First-principles data

Within HSEsol, Pd4Ge (space group P4/nbm, no. 125) is found to have an average volume per atom of 15 Å³/atom.

NiPd4In (space group Cmmm, no. 65) (under an applied pressure of 1.5 GPa) was studied in r2SCAN, where its average volume per atom equals 15 Å³/atom.

ZrIn2 (space group I41/amd) was studied in r2SCAN, where its average volume per atom equals 22 Å³/atom.

Within PBEsol, Bi2AlS4I (space group C2/m, no. 12) is found to have an average volume per atom of 25 Å³/atom.

Within vdW-DF3-opt2, NaZnPbSb (space group F-43m, no. 216) is found to have an average volume per atom of 27 Å³/atom.

Within PBEsol, Y2Cu2Al (space group Cmmm) is found to have an average volume per atom of 20 Å³/atom.

Within PET-OMAD-S (machine-learned potential), HgTe (space group F-43m, no. 216) is found to have an average volume per atom of 35 Å³/atom. Experiment gives it a volume of 34.01 Å³/atom (diffraction).

Within PET-OMAD-S (machine-learned potential), Ti2GaC MAX phase (space group P63/mmc, no. 194) (ε_[0001] = +1.2%, uniaxial) is found to have an average volume per atom of 13 Å³/atom.

Within GFN1-xTB (tight binding), TaAg8 (space group I4/mmm, no. 139) ((001)-plane biaxial strain: +1.6%) is found to have an average volume per atom of 18 Å³/atom.

Within rev-vdW-DF2, Sn2S3Se (space group C2/m, no. 12) ((001)-plane biaxial strain: +2%) is found to have an average volume per atom of 25 Å³/atom.

Ni2AuCuSn4 (space group P-3m1, no. 164) was studied in PET-OMat-S (machine-learned potential), where its average volume per atom equals 19 Å³/atom.

Within SevenNet-l3i5 (machine-learned potential), Nb2Mo5 (space group I4/mmm, no. 139) is found to have an average volume per atom of 17 Å³/atom.

Within HSE06, KAgMnCl6 (space group P312, no. 149) is found to have an average volume per atom of 29 Å³/atom.

NpO2F2 (space group R-3m, no. 166) (ε_[11-20] = +3%, uniaxial) was studied in rVV10, where its average volume per atom equals 16 Å³/atom.

LaY2Co4Ga2 (space group C2/m) (+1.5% uniaxial strain along [001]) was studied in PET-OMat-S (machine-learned potential), where its average volume per atom equals 18 Å³/atom.

Within PET-OMat-S (machine-learned potential), Ag2Al (space group Pnma, no. 62) is found to have an average volume per atom of 17 Å³/atom.